Comparing methods with experiment: lattice constant a

Fe2B (I4/mcm): lab: 5.11 Å (CuAl2 type) | calculated: DFT (LDA) 4.944 Å; DFT-PBEsol 4.984 Å
Mg2Th (Fd-3m): lab: 8.57 Å (β, MgCu2 type); 8.553 Å (MgCu2 type) | calculated: DFT-r2SCAN 8.552 Å; DFT-PBEsol 8.46 Å
glaserite-type K3YV2O8: lab: 5.889 Å (293 K, diffraction) | calculated: DFT-HSE06 5.93 Å; DFT-r2SCAN 5.922 Å; PBE+U 6.01 Å
Li6UO6 (R-3m): lab: 8.338 Å (diffraction) | calculated: DFT-r2SCAN 8.368 Å; DFT-PBEsol 8.352 Å; DFT-HSE06 8.342 Å
B2 ErZn (Pm-3m): lab: 3.532 Å (CsCl type, 298 K); 3.531 Å (CsCl type) | calculated: DFT-PBEsol 3.506 Å; DFT-PBE 3.583 Å
ThMn2Ge2 (I4/mmm): lab: 4.085 Å (ThCu2Si2 type, 293 K); 4.084 Å (X-ray powder diffraction); 4.09 Å (ThCr2Si2 type, powder, X-ray diffraction); 4.045 Å (ThCu2Si2 type, 77 K) | calculated: DFT-PBEsol 3.982 Å
Ba2MgB2O6 (R-3m): lab: 5.343 Å (X-ray diffraction) | calculated: DFT-PBEsol 5.331 Å; DFT-r2SCAN 5.352 Å
trirutile Cr2WO6: lab: 4.582 Å (trirutile, powder); 4.583 Å (4 K, neutron powder diffraction) | calculated: PBE+U 4.657 Å